First-principles data

Q: What does r2SCAN give for triclinic thulium sulfide Tm11S14 [P-1]?
A: The bulk modulus K is 77 GPa.

Q: What does r²SCAN+rVV10 give for tetragonal Hg2SiTe4 [I-42m]?
A: The E_form is -0.13 eV atom⁻¹.

Task: estimate the r2SCAN result for tetragonal sodium lutetium fluoride [P4/nbm].
Answer: G-modulus 31 GPa and Young's modulus of elasticity 81 GPa

Task: estimate the r2SCAN result for monoclinic Cu5S2Cl3 [C2].
Answer: smallest principal value of ħω_p 1.66 eV, intermediate-to-maximum principal plasma frequency ratio 0.70, solar absorptance αs (flat surface) 70 %, visible light transmittance of a film 200 nm thick 9 %, Q_LSP (−ε′/ε″) at 555 nm 0.00 and optical reflectance for 555 nm light 12 %

Q: What does r²SCAN+U give for rhombohedral potassium cobalt oxide KCoO2 [R-3m]?
A: The E_form is -1.36 eV atom⁻¹.

Task: estimate the r2SCAN result for hexagonal AgCd3 intermetallic [P63/mmc].
Answer: r.m.s. velocity on the Fermi surface 14.11 10⁵ m/s, plasma frequency along the a axis 7.98 eV, plasma frequency along the b axis 7.98 eV and Drude plasma frequency for E ∥ c 7.87 eV

Task: estimate the r²SCAN+rVV10 result for trigonal rubidium erbium mercury chloride RbErHgCl6 [P312].
Answer: V/N 31.6 Å3/atom

Task: estimate the r2SCAN result for B1 indium(III) nitride.
Answer: V/N 12.6 Å3/atom
When InN (P63mc) is measured, the volume is 15.39 Å³/atom (diffraction).